DFT results

SnGeSi2O8 (space group Pm) | PBEsol | bulk modulus K: 246 GPa
NbV (space group Pm-3m) | PBEsol | bulk modulus K: 186 GPa [measured: NbV (alloy, Im-3m): bulk modulus 153.8 GPa (from elastic constants measured by in-situ neutron diffraction)]
TiIrSi2 (space group P2_1/m) | PET-MAD-S 1.6 (machine-learned potential) | bulk modulus K: 171 GPa
FeCoNi2 (space group Pmmm) | EAM (force field) | bulk modulus K: 163 GPa
VMo3 (space group Cmmm) | PBEsol | bulk modulus K: 260 GPa
Al3In5N4P4 (space group Cm) | SevenNet-l3i5 (machine-learned potential) | bulk modulus K: 85 GPa
Zn5S4Se (space group R3m) | PET-MAD-S 1.6 (machine-learned potential) | bulk modulus K: 72 GPa
W2Si3Ge (space group Amm2) | PET-MAD-S 1.6 (machine-learned potential) | bulk modulus K: 193 GPa